Computed values

tetragonal CdMgSe₄Zn₂ [I4̄2m, no. 121] by HSE06 -> calculated smallest direct gap 2.43 eV
orthorhombic Au₃S₂Tl [Ima2, no. 46] by r²SCAN -> shear modulus G 11 GPa, Young's modulus (Y) 30 GPa
orthorhombic Ca₃Ga₃Ni₂ [Cmcm, no. 63] by r²SCAN -> density 4.49 g/cm^3, formation energy ΔEcp relative to the most competing phases 41 meV/atom, E_coh 3.46 eV/atom, density of states at the Fermi energy 0.47 per eV per atom
trigonal Ni₅O₁₅Sr₆ [P321, no. 150] by r2SCAN+U (remark: the magnetic order is undecided) -> max. atomic moment 1.69 μ_B, μ0M 0.07 T, energy change from FM to the most stable non-FM ordering 0.0 meV per magnetic atom
Na4Li2GeSbS2 [I4/mmm], wavelength: 633, thickness: 10 by r²SCAN -> CIE a* -2, yellowness (b*) 12, chroma 12, solar absorption efficiency of a flat surface 46 %, T_vis (daylight, 10 nm thick film) 80 %, width of the hyperbolic energy window 2.56 eV
In7Se2S7 [P3m1] by r2SCAN+rVV10, for the best-conducting or the mean polarisation -> photon energy at which the interband ε2 reaches 1 for the best-conducting or the mean polarization 2.53 eV, lowest plasmon energy for the most conductive or the average polarisation 0.95 eV
monoclinic Al₃Ba₂GaS₈ [Pm, no. 6] by r²SCAN -> volume 25.8 Å3/atom
cubic CZr₂ by PBEsol -> electron-phonon resistivity at 300 K 16.1 μΩ-cm
orthorhombic Ca₃N₃W [Cmcm, no. 63] by r²SCAN -> E_f -1.08 eV/atom
rutile O₂Sn [P4₂/mnm, no. 136] by r2SCAN+rVV10 -> density 6.95 g/cm^3, formation energy ΔEcp relative to the most competing phases -548 meV/atom, E_coh 5.01 eV/atom; vs lab value: density = 6.95 g/cm³ (cassiterite, single crystal), cohesive energy = 1381.1 kJ/mol, or 4.7714 eV per atom (atomisation enthalpy at 298 K)
rhombohedral ordered Sn₀.₁₂₅Ge₀.₈₇₅Te [R3m, no. 160] by r2SCAN+rVV10 -> density 6.13 g/cm^3, formation energy ΔEcp relative to the most competing phases 30 meV/atom, E_coh 3.31 eV/atom
rhombohedral C₂MnO₆Sr [R3̄, no. 148] by r2SCAN+U -> magnetic moment 0.00 μB per atom
monoclinic BiO₆Re₂ [C2/c, no. 15] by r²SCAN -> magnetic moment 0.00 μB per atom
triclinic Mo₃O₁₄V₂ [P1, no. 1] by r2SCAN+U -> density 4.08 g/cm^3, formation energy ΔEcp relative to the most competing phases 21 meV/atom
tetragonal IrLuSi₃ [I4mm, no. 107] by r²SCAN -> compression modulus 143 GPa
hexagonal HfI₂ [P6₃/mmc, no. 194] by HSE06+D3 -> calculated smallest direct gap 1.38 eV, density 8.61 g/cm^3, formation energy ΔEcp relative to the most competing phases 10 meV/atom
cubic CdN₄Ta₂ [Fd3̄m, no. 227] by r²SCAN -> density 9.84 g/cm^3, formation energy ΔEcp relative to the most competing phases 79 meV/atom, E_coh 6.06 eV/atom
Ta2CAs [P63/mmc] by r²SCAN -> volume 14.2 Å3/atom
wolframite InTaO4 [P2/c] by r²SCAN -> volume 12.1 Å3/atom; vs lab value: volume = 11.98 Å³/atom (diffraction)
Mg3W2Mo3N10 [P63/mmc] by HSE06 -> calculated smallest direct gap 1.25 eV
orthorhombic Ir₂Ni₂Rh [Immm, no. 71] by r²SCAN -> E_f 0.02 eV/atom
half-Heusler CoSnTa [F4̄3m, no. 216], temperature: 300 by r2SCAN+rVV10 -> κL along c at 300 K (r2SCAN-BTE) 24.61 W m-1 K-1; vs lab value: thermal conductivity = 5.7 W/(m K) (300 K, less the electrons' part)
MgGa(CN2)2(OH) [P1] by r2SCANh -> volume 12.5 Å3/atom
monoclinic BeCs₄Sn₂Te₈Zn [Cc, no. 9] by r2SCAN+rVV10 -> volume 39.8 Å3/atom
(131)-oriented orthorhombic Ba₄CuGaN₄ surface [Cmmm, no. 65] by r2SCAN+rVV10 -> E_surf 0.63 J m-2
tetragonal AgAlBe₃Cu₅ [P4mm, no. 99] by r²SCAN -> calculated band-gap energy 0.00 eV
orthorhombic CoMnP₄ [P2₁2₁2, no. 18] by r²SCAN -> shear modulus G 155 GPa, Young's modulus (Y) 361 GPa
SrZnOTe [R3m], carriers: holes by PBEsol, with HSE06's band energies -> relative contribution of acoustic modes to the resistivity of holes, to the nearest 5% 0.00 %, HSE06 valence-band density-of-states mass 0.60 m₀
Al2SnSe [I-42d] by r²SCAN -> volume 26.9 Å3/atom
monoclinic Al₂O₃ [Cm, no. 8] by r²SCAN -> calculated band-gap energy 4.42 eV; vs lab value: Al2O3 (phase not stated): band gap = 8.8 eV (approximate)
zircon-type O₄SiZr by HSE06 -> calculated smallest direct gap 6.77 eV, density 4.66 g/cm^3, formation energy ΔEcp relative to the most competing phases -20 meV/atom; vs lab value: density = 4.69 g/cm³ (zircon, high type)
rhombohedral Ni₅O₁₂Ti₃ [R3, no. 146], gap: HSE06, wavelength: 589, thickness: 200 by r2SCAN+U with independent particles and HSE06's gap, at long wavelengths -> long-wavelength refractive index (IPA) 2.61, Δn(ω→0) in the IPA 0.167